DFT results

compound, symmetry, method, result, measured
intermetallic FeRh4CuIn2, "P4/mmm, No. 123", r2SCAN meta-GGA, absorption of a small sphere in water (400 to 700 nm) 14 μm²/μm³; absorption of a small sphere in water (700 to 1350 nm) 4.1 μm²/μm³, -
AgSeF6, "Fm-3m, No. 225", r2SCAN meta-GGA, mean Bader basin volume (Ag) 17.3 Å³; mean Bader basin volume (Se) 8.2 Å³; mean Bader basin volume (F) 15.7 Å³, -
MoFe2Pt5, Pbam, r2SCAN meta-GGA, states at the Fermi level per eV per atom of its element (Mo 4d) 0.98; states at the Fermi level per eV per atom of its element (Fe 3d) 0.67; states at the Fermi level per eV per atom of its element (Pt 5d) 0.41, -
Cu2CoMn3P6O24, "P1, No. 1", r²SCAN+U, field gradient Vzz (Co) 16.4 ×10²¹ V/m²; field gradient's asymmetry (Co) 0.88; quadrupole coupling size (Co) 167 MHz; highest NQR line (Co) 32.8 MHz, -
NpIn2I4Br2, "C2/m, No. 12", r²SCAN+rVV10, hole mass (at 3° from the normal to the ab plane) 1.1 m_e; hole mass (along b) 1.2 m_e; hole mass (at 3° from a) 1.7 m_e, -
gadolinium tantalum silicide (GdTaSi), "P4/nmm, No. 129", r2SCAN meta-GGA, plasma frequency 3.77 eV; rms Fermi velocity 6.81 ×10⁵ m/s; resistivity times mean free path 24.0 ×10⁻¹⁶ Ω m²; lowest plasma frequency 1.94 eV; highest plasma frequency 4.41 eV; resistivity times mean free path along best axis 17.7 ×10⁻¹⁶ Ω m², -
palladium iridium selenide (Pd3IrSe8), "R-3m, No. 166", r²SCAN+rVV10, states at the Fermi level per eV per atom of its element (Pd 4d) 0.11; states at the Fermi level per eV per atom of its element (Ir 5d) 0.75; states at the Fermi level per eV per atom of its element (Se 4p) 0.37, -
C8H18Cl4Si2, "P-1, No. 2", r²SCAN+rVV10, energy above hull 49 meV/atom; cohesive energy 4.10 eV/atom; density 1.44 g/cm³, -
intermetallic SrZn3Al2, "Cmcm, No. 63", r2SCAN meta-GGA, field gradient Vzz (Sr) 2.16 ×10²¹ V/m²; field gradient's asymmetry (Sr) 0.21; quadrupole coupling size (Sr) 15.9 MHz; highest NQR line (Sr) 2.65 MHz; field gradient Vzz (Al) 0.95 ×10²¹ V/m²; field gradient's asymmetry (Al) 0.07, -
K2(H6TeO6)(NO3)2·2H2O, "P21/c, No. 14", r2SCAN meta-GGA, volume 11.0 Å³ per atom, volume 11.25 Å³/atom (diffraction)
potassium cerium scandium selenide (K3CeSc3Se8), "R-3m, No. 166", r²SCAN+rVV10, mean Bader basin volume (K) 21.5 Å³; mean Bader basin volume (Ce) 19.1 Å³; mean Bader basin volume (Sc) 10.9 Å³; mean Bader basin volume (Se) 37.2 Å³, -
YIrBN, P4/nmm, r2SCAN meta-GGA, unscreened plasma energy of free electrons 3.24 eV; least unscreened plasma energy over polarisations 3.06 eV; lowest plasmon 19.43 eV; sunlight absorbed by an opaque piece 55 %; daylight through a 10 nm film 48 %; width of hyperbolic range 0.00 eV, -
francium silver scandium chloride (Fr2AgScCl6), "Fm-3m, No. 225", r²SCAN+rVV10 shifted to the HSE06 gap, onset of direct absorption at 10 per μm 5.04 eV; direct absorption at 589 nm 0.00 per μm; efficiency of an ideal solar cell 0.5 μm thick by direct absorption 0.0 %, -
CsSrCrO4, P21/m, r²SCAN+U, field gradient Vzz (Cs) 5.13 ×10²¹ V/m²; field gradient's asymmetry (Cs) 0.26; quadrupole coupling size (Cs) 0.426 MHz; highest NQR line (Cs) 0.091 MHz; field gradient Vzz (Sr) 3.88 ×10²¹ V/m²; field gradient's asymmetry (Sr) 0.54, -
intermetallic Cs2MgCdBi2, "P-4m2, No. 115", r²SCAN+rVV10 shifted to the HSE06 gap, refractive index at long wavelengths 3.24; electronic permittivity 10.5; refractive index at 589 nm 3.74; birefringence at long wavelengths 0.407; birefringence at 589 nm 0.225; onset of direct absorption at 1 per μm 0.56 eV, -
calcium ruthenium rhodium boride (CaRuRhB2), "I-4m2, No. 119", r2SCAN meta-GGA, nearest neighbours (Rh–B) 2.08 Å; nearest neighbours (Ru–B) 2.08 Å; nearest neighbours (Ca–B) 3.11 Å, -
intermetallic Sr2CaAl, "P4/mmm, No. 123", r2SCAN meta-GGA, wavelength (dip in reflectance) 430 nm; reflectance (dip in reflectance) 37 %, -
lanthanum rhodium tin germanide (La2Rh3SnGe4), "P-4m2, No. 115", r2SCAN meta-GGA, volume 19.7 Å³ per atom, -
PtO(PO4), C2/c, r2SCAN meta-GGA, elastic constant (C46) -6.8 GPa, -
intermetallic TaRhIr2, "P4/mmm, No. 123", r2SCAN meta-GGA, volume 14.7 Å³ per atom, -
francium iridium oxide (Fr5IrO6), "C2/m, No. 12", r2SCAN meta-GGA, magnetisation 0.083 T; spin polarisation at Fermi level 100 %, -
AgLi2SbS4, "I-4, No. 82", r2SCAN meta-GGA, electron mass (in the ab plane) 0.53 m_e; electron mass (along c) 0.64 m_e, -
cesium thallium telluride (CsTl3Te2), "Immm, No. 71", r²SCAN+rVV10, energy of formation -0.54 eV per atom, -
Ca2ScMoO6, C2/m, r²SCAN+U, distance to the next valence band of its spin 1.60 eV, -
intermetallic BaScMgBi2, "I-4m2, No. 119", r²SCAN+rVV10, energy of formation -0.79 eV per atom, -
CeK3Sb2Te6, "C2/m, No. 12", r²SCAN+rVV10, "sizes of spin moments (with spin-orbit coupling, Ce) 1.01 μB; net spin moment (with spin-orbit coupling) 0.99 μB per formula unit", -
C6H12MnO14P2, "P-1, No. 2", r²SCAN+U+rVV10, electron density of states mass 4.6 m_e; effective density of conduction states at 300 K 2.5e+20 per cm³; distance to the next conduction band of its spin 0.36 eV; distance to the conduction bottom of the other spin 0.00 eV; hole density of states mass 13 m_e; effective density of valence states at 300 K 1.2e+21 per cm³, -
ScPSe3S, P-1, r²SCAN+rVV10 shifted to the HSE06 gap, calculated onset above band gap 0.13 eV; onset of direct absorption at 10 per μm 2.88 eV; direct absorption at 589 nm 0.52 per μm; efficiency of an ideal solar cell 0.5 μm thick by direct absorption 18.0 %, -
francium gadolinium oxide (FrGdO2), "P63/mmc, No. 194", r2SCAN meta-GGA, mean electron mass 0.45 electron masses, -
barium iridium hydride (Ba2IrH5), "I4mm, No. 107", r2SCAN meta-GGA, nearest neighbours (Ir–H) 1.69 Å; nearest neighbours (Ba–H) 2.83 Å, -
shandite-type In2Ni3S2, -, r2SCAN meta-GGA, permittivity at 633 nm (ε1) 5.2; permittivity at 633 nm (ε2) 12, -
NbO, Pm-3m, r2SCAN meta-GGA, "electrons per atom (filled shells, Nb 4d) 3.6; band centre from the Fermi level (filled shells, Nb 4d) -3.53 eV; electrons per atom (filled shells, O 2p) 4.8; band centre from the Fermi level (filled shells, O 2p) -6.97 eV", -